We ran r²SCAN on Cs₂CdO₂ (cesium cadmium oxide) (space group Pbcn, No. 60) and found that its volume is 24.0 Å³ per atom.
When Sr₃Fe₂O₈ (strontium iron oxide) (space group R3̄m, No. 166) is calculated with r²SCAN, the volume is 13.6 Å³ per atom.
When NaMn₂HO₂ (space group Cc, No. 9) is calculated with r²SCAN, the volume is 12.8 Å³ per atom.
When Y4Mg2Se3S5 (space group R3m) is calculated with r²SCAN, the volume is 26.0 Å³ per atom.
We ran r²SCAN on BaBiO(BO₃) (space group C2/m, No. 12) and found that its volume is 14.8 Å³ per atom.
We ran r2SCAN0 on Cs2LiAl3F12 (space group R-3m) and found that its volume is 13.4 Å³ per atom. Experimentally, it has a volume of 13.71 Å³/atom (diffraction).
When Ru₃As₄Te₂ (space group P2₁/c, No. 14) is calculated with r2SCAN+rVV10, the volume is 18.7 Å³ per atom.
When BeMnF₄ (beryllium manganese fluoride) (space group Cmm2, No. 35) is calculated with r2SCAN+U+rVV10, the volume is 10.6 Å³ per atom.
We ran r2SCAN+rVV10 on KNi₂AlO₆ (potassium nickel aluminum oxide) (space group Cmcm, No. 63) and found that its volume is 12.7 Å³ per atom.
When LiDyS₂ (lithium dysprosium sulfide) (space group R3̄m, No. 166) is calculated with r2SCAN+rVV10, the volume is 20.2 Å³ per atom.
We ran r²SCAN on G-phase Nb₆Ni₁₆Si₇ and found that its volume is 12.0 Å³ per atom.
We ran r²SCAN on La₂ZnTiO₆ (lanthanum zinc titanium oxide) (space group R3̄, No. 148) and found that its volume is 12.3 Å³ per atom. Experiment gives La2ZnTiO6 (P21/c) a volume of 12.33 Å³/atom (diffraction).